Simulation summary

La-Pt-Al compound LaPt3Al2 (space group Cmcm), neutral La antisite on the Al site, 24-atom host supercell, chemical potentials taken from the elemental phases
functional: DFT (r2SCAN)
defect formation energy: 1.87 eV

YInGeS4 (space group P21), neutral Y antisite on the In site, 28 atoms/cell
functional: hybrid DFT (HSE06)
computed widest gap in the density of states around E_F: 1.790 eV
computed highest occupied to lowest unoccupied eigenvalue gap: 1.790 eV

V2AgO6 (space group P-1), (100) surface, 3.5 Å film
functional: DFT (r2SCAN)
remark: doubtful
total magnetic moment per atom: 0.11 μB/atom

stannite Cu2ZnGeSe4 (space group I-42m), Na substituting for Cu, 1 of 8 replaced
functional: r2SCAN0
computed highest occupied to lowest unoccupied eigenvalue gap: 1.904 eV

Pd-Ni-Au compound Pd2NiAu (space group R-3m), (10-10) facet, film thickness 7.9 Å
functional: HISS
remark: doubtful: it includes the strain energy of another functional's geometry
surface energy per unit area: 1.54 J/m²

Ba3As2P (space group P-62m), neutral O in an interstitial position, 36-atom host supercell, chemical potentials taken from the elemental phases
functional: MS-B86bl
remark: doubtful: it includes the strain energy of another functional's geometry
defect formation energy: -3.02 eV

strontium hafnium oxide SrHfO3 (space group Cmcm), Sc substituting for Sr (8-fold site), 1 of 8 replaced
functional: DFT-PBEsol
remark: doubtful: the moment doesn't fit the electron count, so bands are partly filled on this k-mesh
net spin magnetic moment per cell: 0.853 μ_B
largest on-site spin moment: 0.369 μ_B

Y-Fe-Sn compound Y6FeSn2 (space group P-62m)
functional: hybrid DFT (HSE06)
remark: doubtful: it includes the strain energy of another functional's geometry
formation energy: -0.47 eV/atom

Ti-Pt-In compound Ti2Pt9In (space group P4/mmm), neutral vacancy on the Pt sublattice (site 2 of 4), 24-atom host supercell, chemical potentials taken from the elemental phases
functional: PET-OMat-S (machine-learned potential)
defect formation energy: 1.97 eV

hafnium arsenide HfAs (space group Cmcm)
functional: hybrid DFT (HSE06)
remark: doubtful: it includes the strain energy of another functional's geometry
formation energy: -1.10 eV/atom

indium gallium aluminum antimonide In2Ga2Al3Sb7 (space group P1), neutral Sb antisite on the Al site (site 2 of 3), 28 atoms/cell
functional: hybrid DFT (HSE06)
computed widest gap in the density of states around E_F: 0.231 eV
computed highest occupied to lowest unoccupied eigenvalue gap: 0.230 eV

Cs5AgO2Te (space group P4/mmm)
functional: DFT (r2SCAN)
electron effective mass m*: 0.58 m_e

Mg2Zn3S4Se (space group Imm2), neutral vacancy on the S sublattice (site 4 of 4), 30 atoms/cell
functional: HISS
computed widest gap in the density of states around E_F: 3.085 eV
computed highest occupied to lowest unoccupied eigenvalue gap: 3.085 eV

Mn5Co (space group Cmmm), (100) surface, 3.5 Å film
functional: DFT-PBEsol
mean nearest-neighbour (NN) spacing: 2.360 Å
slab thickness between the outermost nuclei: 3.768 Å
minimum atomic pair distance r_min: 2.332 Å

Mg-La-Pd compound Mg2LaPd2 (space group I4/mmm), (100) facet, film thickness 10.3 Å
functional: DFT-PBEsol
remark: doubtful
electronic DOS in a window of about ±0.2 eV centered on the Fermi energy: 0.463 states/eV per atom

hafnium vanadium selenide HfVSe4 (space group P21/m), isolated sheet, 2L
functional: rVV10
electronic DOS in a window of about ±0.2 eV centered on the Fermi energy: 0.421 states/eV per atom
degree of spin polarisation around E_F: 74.01 %
largest on-site spin moment: 1.176 μ_B

Cs-Li-Tl-Bi compound CsLiTlBi (space group R3m), neutral Bi self-interstitial, 32-atom host supercell, chemical potentials taken from the elemental phases
functional: SG4
remark: doubtful: it includes the strain energy of another functional's geometry
defect formation energy: 0.71 eV

Ta2W5MoN8 (space group P1), neutral W vacancy (site 2 of 5), 32-atom cell, from the pure elements
functional: r2SCAN+SOC
remark: doubtful: it includes the strain energy of another functional's geometry
defect formation energy: -2.16 eV

Sc2TiGa9 (space group P4/mmm), neutral Ti-on-Ga antisite (site 3 of 4), 24-atom cell, from the pure elements
functional: r2SCAN+rVV10
defect formation energy: 0.35 eV

Y-Ag-Zn-Al compound Y4Ag2ZnAl (space group R-3m)
functional: DFT-PBEsol
elastic stiffness coefficient c33: 125.9 GPa
elastic stiffness coefficient c44: 25.41 GPa
Voigt-Reuss-Hill Poisson ratio ν_VRH: 0.330
aggregate compressional wave velocity V_P: 4.234 km/s
transverse sound velocity v_t of the polycrystalline aggregate: 2.133 km/s
Debye temperature from elastic constants: 250.8 K

Zr8CN7 (space group P4/mmm), neutral vacancy on the N sublattice (site 4 of 4), 32 atoms/cell
functional: DFT (LDA)
electronic DOS in a window of about ±0.4 eV centered on the Fermi energy: 0.325 states/eV per atom

Pt-Pd compound PtPd5 (space group P-6m2)
functional: DFT (r2SCAN)
length of lattice vector a: 2.738 Å
unit-cell parameter c: 13.91 Å
mass density: 13.38 g/cm³
mean nearest-neighbour (NN) spacing: 2.738 Å
minimum atomic pair distance r_min: 2.738 Å

silver hafnium chloride Ag2HfCl6 (space group P-31m)
functional: rVV10
elastic stiffness coefficient c33: 26.73 GPa
elastic stiffness coefficient c44: 2.68 GPa
Voigt-Reuss-Hill Poisson ratio ν_VRH: 0.374

Ni-Cu-Al compound Ni2CuAl3 (space group P4/mmm)
functional: BLYP
electronic DOS in a window of about ±0.4 eV centered on the Fermi energy: 0.290 states/eV per atom

copper cobalt sulfide CuCoS2, (11-20)-oriented film, ~12 Å thick, indexed on the ordered crystal's axes, outermost Co replaced by Cd
functional: HSEsol
remark: doubtful: this k-mesh is coarse for a metal
electron work function: 5.41 eV

scheelite SrWO4, Hf substituting for W, 25% Hf doping
functional: DFT (r2SCAN)
net spin magnetic moment per cell: 2 μ_B

Zr-Pt-Ga compound ZrPtGa2 (space group Pnma), (001) facet, film thickness 4.9 Å
functional: HSE12
electronic DOS in a window of about ±0.2 eV centered on the Fermi energy: 0.380 states/eV per atom

NbW4Mo2 (space group Fmm2)
functional: PET-OMAD-S (machine-learned potential)
bulk modulus B_0: 261 GPa

Ti-Ir-Co-Al compound TiIrCoAl (space group F-43m), Ni substituting for Ir, 1 of 8 replaced
functional: r2SCAN+rVV10
remark: doubtful: it includes the strain energy of another functional's geometry
substitution energy E_sub: 1.16 eV

In2GeTe (space group I-42d)
functional: hybrid DFT (HSE06)
computed energy band gap: 0.38 eV

zinc vanadium oxide ZnV2O6 (space group Amm2), neutral Zn antisite on the vanadium site (7-fold site), 36 atoms/cell
functional: hybrid DFT (HSE06)
remark: doubtful
computed widest gap in the density of states around E_F: 1.589 eV
experiment: undoped ZnV2O6 (C2/m): band gap = 2.09 eV (powder, diffuse reflectance)

Mn-Ga-Al compound Mn3Ga2Al2, (100)-oriented film, thickness t ≈ 8 Å (ordered-cell indices)
functional: DFT (LDA)
total magnetic moment per atom: 1.10 μB/atom